First-principles data

According to PBEsol, PbNi2O3 (Cmmm) has a net magnetic moment of 0.10 μB/atom.

At the MACE-MPA-0 (machine-learned potential) level, molybdenum phosphide (P6₃/mmc) shows an energy relative to the WC type structure of 576.0 meV/atom.

At the PBE level, ZnCdSSe (P3m1) ((0001)-plane biaxial strain: +1%) (remark: doubtful) shows a mean electronic relative permittivity of 6.717.

According to PBE+D3(BJ), TiZrHf₂S₈ (P2/m) (under uniaxial strain of +4.5% in the [010] direction) has a lattice constant a of 8.234 Å, a lattice constant b of 3.722 Å, a lattice constant c of 8.417 Å, a density of 4.858 g/cm³, a mean distance to the nearest neighbour of 2.496 Å and a shortest distance from Zr to its first shell of neighbours of 2.551 Å.

At the PBE+D3(BJ) level, indium monosulfide (R3m) (remark: without LO-TO splitting) shows a highest zone-center phonon frequency of 289 cm-1. Experiment gives InS (Pnnm) a highest zone-centre phonon of 317.6 cm⁻¹ (single crystal, 300 K, Raman scattering).

At the PBEsol level, rhombohedral AlBiO₃ (R3c) ((0001)-plane biaxial strain: -1%) shows a lattice constant a of 5.306 Å, a lattice constant c of 13.29 Å, a density of 8.727 g/cm³, a mean distance to the nearest neighbour of 1.969 Å, a shortest distance from O to its first shell of neighbours of 1.872 Å and a longest distance from O to its first shell of neighbours of 1.946 Å. When unstrained AlBiO3 (perovskite, R3c) is measured, the density is 8.201 g/cm³ (from unit-cell volume). When unstrained AlBiO3 (trigonal, R3c) is measured, a = 5.375, c = 13.393 Å.

According to GFN1-xTB (tight binding), zinc-blende InP (F-43m) (+1.5% biaxial strain in the (001) plane) (remark: without LO-TO splitting) has a highest zone-center phonon frequency of 327 cm-1. In experiments on unstrained InP (zinc blende (B3), F-43m), the highest zone-centre phonon is 306.9 cm⁻¹ (confocal micro-Raman).

According to PBE, Ga₂InP₃ (Cmc2₁) (under uniaxial strain of +1% in the [100] direction) has a hole mass (harmonic mean over directions) of 0.205 m_e, an energy relative to the unstrained cell of 0.714 meV/atom and a uniaxial stress, positive in tension of 1.093 GPa.

According to PBE, Pb2ZrTiO6 (P4/mmm) (remark: doubtful) has a hole mass (harmonic mean over directions) of 0.472 m_e.

At the PBEsol level, rock-salt silver chloride (Fm3̄m) ((001)-plane biaxial strain: +1%, cell clamped out of plane) shows a mean electron effective mass of 0.25 m_e. As measured, unstrained AgCl (Fm-3m) has an electron mass of 0.43 m_e.

According to WC, Hg₄SSe₃ (Pm) has a theoretical band gap of 0.00 eV.

At the PET-OMAD-S (machine-learned potential) level, Zr₅SiN₈ (R3̄m) shows a formation energy of -1.42 eV/atom.